DFT results

Calculations on Ga2AlN2As (space group Cm) with HISS+SOC yield a mean atomic volume of 13.9 Å³ per atom.

With GGA-PBEsol, we obtain for trigonal B₂Al₄Sb₅As (space group P3m1, No. 156) a mean atomic volume of 24.3 Å³ per atom.

With TM, we obtain for rock-salt gallium(III) nitride (-2% equibiaxial strain in (111)) a mean atomic volume of 9.2 Å³ per atom. Experimentally, unstrained GaN (P63mc) has a volume of 11.52 Å³/atom (diffraction).

Calculations on orthorhombic ordered Hg₀.₇₅Zn₀.₂₅Te (space group Amm2, No. 38) (under 2 GPa) with HSE06 hybrid DFT yield a mean atomic volume of 32.3 Å³ per atom.

With SevenNet-0 (machine-learned potential), we obtain for Nb2Ni (space group I4/mcm) a mean atomic volume of 15.9 Å³ per atom.

Calculations on Sr2SiGeN4 (space group I-4) with r2SCAN meta-GGA yield a mean atomic volume of 13.7 Å³ per atom.

Calculations on cubic Sc-Au compound Sc₃Au (space group Pm3̄n, No. 223) with GGA-PBEsol yield a mean atomic volume of 20.2 Å³ per atom.

Calculations on triclinic CuAlCOCl₄ (space group P1̄, No. 2) with r2SCAN+D4 yield a mean atomic volume of 23.2 Å³ per atom. When it is measured, the volume is 24.41 Å³/atom (298 K, diffraction).

With HSE06 hybrid DFT, we obtain for tetragonal calcium tin nitride CaSnN₂ (space group I4̄2d, No. 122) a mean atomic volume of 15.9 Å³ per atom.

Calculations on Cs4Li4Te3Se (space group I4mm) with r2SCAN meta-GGA yield a mean atomic volume of 34.0 Å³ per atom.

With PET-MAD-S 1.6 (machine-learned potential), we obtain for orthorhombic Ca-Cu-In compound Ca₂Cu₂In (space group Immm, No. 71) a mean atomic volume of 22.2 Å³ per atom.

Calculations on monoclinic Ti₂TaMoNb₂C₆ (space group C2, No. 5) with PET-MAD-S 1.6 (machine-learned potential) yield a mean atomic volume of 10.7 Å³ per atom.

Calculations on NbTa2 (space group Fd-3m) with rMS-RPBEl yield a mean atomic volume of 18.6 Å³ per atom.

Calculations on cubic silver tetrathiophosphate (space group P4̄3m, No. 215) (+1% equibiaxial strain in (111)) with r2SCAN meta-GGA yield a mean atomic volume of 22.0 Å³ per atom. In the lab, unstrained Ag3PS4 (Pmn21) shows a volume of 21.32 Å³/atom (diffraction).

With r2SCAN+D3(BJ), we obtain for tetragonal silver gallium tin oxide AgGaSnO₄ (space group I4̄, No. 82) a mean atomic volume of 16.1 Å³ per atom.

Calculations on hexagonal Au-Pd compound AuPd (space group P6̄m2, No. 187) with DFT-LDA yield a mean atomic volume of 15.5 Å³ per atom.

With GGA-PBEsol, we obtain for orthorhombic Cd₂HgS₂Te (space group Imm2, No. 44) a mean atomic volume of 27.8 Å³ per atom.

Calculations on trigonal ordered In₀.₇₅Al₀.₂₅As₀.₅Sb₀.₅ (space group P3m1, No. 156) (under 6 GPa) with rev-vdW-DF2 yield a mean atomic volume of 27.8 Å³ per atom.

With r2SCAN meta-GGA, we obtain for tetragonal cesium palladium hydride Cs₂PdH₂ (space group I4/mmm, No. 139) a mean atomic volume of 27.1 Å³ per atom.

Calculations on tetragonal titanium aluminum nitride Ti₃AlN (space group P4/mbm, No. 127) with PET-OMat-S (machine-learned potential) yield a mean atomic volume of 14.1 Å³ per atom.

With HSE06 hybrid DFT, we obtain for trigonal ordered Cd₀.₅Mg₀.₅S₀.₂₅Se₀.₇₅ (space group P3m1, No. 156) a mean atomic volume of 26.8 Å³ per atom.

Calculations on HfPdCuGa (space group F-43m) with r2SCAN meta-GGA yield a mean atomic volume of 15.4 Å³ per atom.

With HSE06 hybrid DFT, we obtain for rhombohedral iridium palladium oxide IrPdO₂ (space group R3̄m, No. 166) a mean atomic volume of 12.4 Å³ per atom.

With PBEsol+D3(BJ), we obtain for tetragonal cesium rubidium thallium chloride Cs₂RbTlCl₄ (space group I4/mmm, No. 139) (uniaxial strain ∥ [001]: -2%) a mean atomic volume of 35.1 Å³ per atom.

With MACE-MPA-0 (machine-learned potential), we obtain for monoclinic Y₄SbP₂Se (space group P2/m, No. 10) a mean atomic volume of 24.8 Å³ per atom.

With r2SCAN+D3(BJ), we obtain for trigonal thallium gallium aluminum phosphide TlGaAlP₃ (space group P3m1, No. 156) a mean atomic volume of 22.3 Å³ per atom.

Calculations on tetragonal K₂BeGeTe₄ (space group I4̄, No. 82) (+2% equibiaxial strain in (001)) with PET-OMat-S (machine-learned potential) yield a mean atomic volume of 35.4 Å³ per atom.

With GGA-PBEsol, we obtain for LaYV2O8 (space group I-4) (-3% biaxial strain in the (100) plane) a mean atomic volume of 12.0 Å³ per atom.

Calculations on orthorhombic hafnium niobium iridium oxide Hf₂NbIrO₈ (space group Cmm2, No. 35) with r2SCAN meta-GGA yield a mean atomic volume of 11.9 Å³ per atom.

With PET-OMAD-S (machine-learned potential), we obtain for cubic Fe-Co-Al compound FeCoAl₂ (space group Fm3̄m, No. 225) (under 15 GPa) a mean atomic volume of 10.5 Å³ per atom.

With PET-OMat-S (machine-learned potential), we obtain for MAX-phase Zr₂GaC a mean atomic volume of 17.1 Å³ per atom.

Calculations on orthorhombic scandium cobalt carbide ScCoC₂ (space group Amm2, No. 38) with r2SCAN meta-GGA yield a mean atomic volume of 10.4 Å³ per atom.